First-principles data

Zr4GaC3 (space group P63/mmc)
functional: HISS
N(E) within ~0.4 eV of E$_F$: 0.169 states/eV per atom

Zn$_4$HgS$_3$Te$_2$(11$\bar{2}$0) surface (space group R3m, No. 160), 8.1 Å thick
functional: r²SCAN
electron affinity χ: 3.95 eV

NiVGe (space group Pnma, No. 62)
functional: GGA-PBEsol
atomic volume: 12.6 Å^3/atom

SnP$_2$ (space group Pa$\bar{3}$, No. 205)
functional: MACE-MPA-0 (machine-learned potential)
Poisson's ratio ν$_H$ in the Hill approximation: 0.241
longitudinal wave velocity of the polycrystalline aggregate: 4.745 km/s
polycrystalline transverse sound velocity: 2.773 km/s
θ$_D$ from elastic constants: 329.5 K

CuMg$_7$O$_8$ (space group P4/mmm, No. 123), neutral Mg vacancy (V$_{\mathrm{Mg}}$) (site 2 of 4), 64-atom supercell, elemental reference states
functional: r²SCAN
remark: doubtful
formation energy E$_f$: 6.31 eV

RbBeCl3 (space group Cmc21)
functional: HSE
calculated electronic band gap: 6.61 eV

EuCoGe3 (space group I4mm), (100) surface, 8.5 Å film
functional: GGA-PBEsol
net spin moment: 1.35 μB per atom

Ni$_4$Pd$_3$Co$_2$(001) surface (space group C2/m, No. 12), 16.5 Å thick
functional: GGA-PBEsol
WF: 4.99 eV

Na$_5$H$_4$F (space group R$\bar{3}$m, No. 166), neutral interstitial Li (Li$_{\mathrm{i}}$), 40-atom supercell, elemental reference states
functional: r²SCAN
formation energy E$_f$: 2.54 eV

NiTa$_2$S$_4$ (space group P$\bar{3}$m1, No. 164), 2D slab, 1-layer-thick film
functional: DFT-LDA
N(E) within ~0.2 eV of E$_F$: 0.546 states/eV per atom
largest local spin magnetic moment μ$_{spin}$: 0.000 Bohr magnetons

Ga$_5$NiSc$_6$(010) surface (space group Cmmm, No. 65), 20.8 Å thick
functional: GGA-PBEsol
N(E) within ~0.2 eV of E$_F$: 0.726 states/eV per atom

HfTlS$_2$Cl (space group P2$_1$/m, No. 11)
functional: GGA-PBEsol
heat of formation: -1.35 eV/atom

Sn$_2$Pb$_3$MgTe$_6$ (space group P$\bar{1}$, No. 2), neutral Te vacancy (V$_{\mathrm{Te}}$) (next to 3 Pb and 3 Sn), 36-atom supercell, elemental reference states
functional: GGA-PBEsol
formation energy E$_f$: 2.09 eV

FeCo4Pt5 (space group Pmmm), (110) surface, 6.5 Å film
functional: MACE-MPA-0 (machine-learned potential)
surface energy: 1.77 J/m^2

InGaNAs (space group P3m1), (11-20) surface, 3.8 Å film
functional: SevenNet-0 (machine-learned potential)
surface energy: 0.34 J/m^2

Rh2O3(II)-type Ga$_2$O$_3$(010) surface, 10.0 Å thick
functional: TM
ionisation energy: 6.69 eV

GaInAg$_2$Te$_4$(100) surface (space group I$\bar{4}$2m, No. 121), 15.7 Å thick
functional: HSE
calculated electronic band gap: 1.13 eV
experiment: AgGa0.5In0.5Te2 (alloy, I-42d): band gap 1.14 eV (film, optical absorption)

Sn$_3$Ge$_6$Si$_{14}$P (space group P1, No. 1), widely separated impurity pair
functional: r²SCAN
lattice parameter a: 10.52 Å
unit-cell edge length b: 10.53 Å
c-axis lattice parameter: 11.27 Å
d$_{min}$(P–P): 4.498 Å

Sn$_4$S$_3$Se$_2$Te$_3$ (space group P3m1, No. 156), neutral S antisite on the Sn site (S$_{\mathrm{Sn}}$) (site 2 of 4), periodic cell with 36 atoms
functional: r2SCAN+D3(BJ)
average outward relaxation of the first-neighbor shell around the defect: 0.033 Å
maximum host-atom displacement Δr$_{max}$: 0.255 Å

CuBC4N4 (space group P-43m), Au substituting for B, 1 in 4
functional: r²SCAN
average of the 4 shortest interatomic distances from the doping site: 1.991 Å
change in average atomic volume: 2.021 %

γ2-Al$_8$Mn$_5$ (space group R3m, No. 160), Al-site Cr (Cr$_{\mathrm{Al}}$) (next to 9 Al and 3 Mn), 1 out of 16
functional: r²SCAN
remark: doubtful: the cells may be in different spin or electronic states, so their differences needn't come from the stated change
substitution energy: -1.09 eV

BiAlCdTe (space group Cm, No. 8)
functional: r²SCAN
lattice parameter a: 7.875 Å
unit-cell edge length b: 4.546 Å
c-axis lattice parameter: 7.948 Å
ρ: 5.886 g/cc
mean nearest-neighbor separation: 2.735 Å
mean interatomic distance between aluminum and its 4 nearest neighbouring atoms: 2.739 Å

Ga$_2$CoRu (space group Fm$\bar{3}$m, No. 225)
functional: r²SCAN
N(E) within ~0.2 eV of E$_F$: 0.321 states/eV per atom
mean Fermi speed: 6.798 10⁵ m/s

HfSi$_2$(0001) surface (space group P6$_2$22, No. 180), 11.3 Å thick
functional: r2SCAN+D3(BJ)-ATM
surface energy: 2.07 J/m^2